Calculated properties

Formula; Space group; System; Theory; Remark; Result; experimental value
Na3Mn2BiO6; C2/m; at 15 GPa; HSE06; -; "longest distance from Na to its first shell of neighbours 2.451 Å; change in volume -12.02 %"; -
TeAsBr; P3m1; -; r²SCAN+rVV10; -; volume 28.7 Å³ per atom; -
Ag3Au3O4; R-3m; -; TASK; -; density of states within about 0.2 eV of the Fermi level 0.697 states/eV per atom; -
FeS; P-6m2; at 6 GPa; HSE06; not the ground state; calculated band gap 0.00 eV; FeS (hexagonal troilite, P-62c) at ambient pressure: band gap = 0.04 eV
Ni8Al2P; Immm; -; r2SCAN; -; formation energy -0.42 eV per atom; -
C10H2F4O2S; P-1; -; LDA; -; calculated band gap 2.61 eV; -
AgGaSe2; Ibam; -; r²SCAN+D4; -; mean electron effective mass 0.42 electron masses; -
Bi3S4; R-3m; biaxially strained by +1.6% in the (0001) plane; vdW-DF-cx; -; density of states within about 0.2 eV of the Fermi level 0.334 states/eV per atom; -
NaHg2InS4; Cm; on the lattice of AgHg2InS4; HSE06; -; "onset of strong absorption (10 per μm) 2.760 eV; reflectance at 589 nm 19.75 %; refractive index at 589 nm 2.557; extinction coefficient at 589 nm 0.306; refractive index at 193 nm 2.212; extinction coefficient at 193 nm 0.973"; -
TaMo2CN2; P3m1; -; PET-OMat-S (machine-learned potential); without LO-TO splitting; highest zone-center phonon frequency 696 cm⁻¹; -
Ag3SbTe4; C2/m; -; PET-MAD-S 1.6 (machine-learned potential); without LO-TO splitting; highest zone-center phonon frequency 160 cm⁻¹; -
Mn5Si3; P63/mcm; +1% biaxial strain in the (0001) plane, other dimensions held; PBEsol; -; "energy relative to the unstrained cell 3.807 meV/atom; mean in-plane stress, positive in tension 5.913 GPa"; -
ordered RbAlSe1.5S0.5; Pm; -; LDA; -; volume 31.1 Å³ per atom; -
γ-Nb4N3; -; under uniaxial strain of +1.5% in the [110] direction; PBEsol+DMFT; -; "largest lasting moment of a d shell in the paramagnet 0.090 μB; largest instantaneous moment of a d shell 1.631 μB; mass enhancement of the quasiparticles 1.103"; -
MgCaSTe; Amm2; -; r2SCAN; -; volume 26.9 Å³ per atom; -
Co3Pd; P63/mmc; ferromagnetic; PBEsol; -; net magnetic moment 1.43 μB per atom; -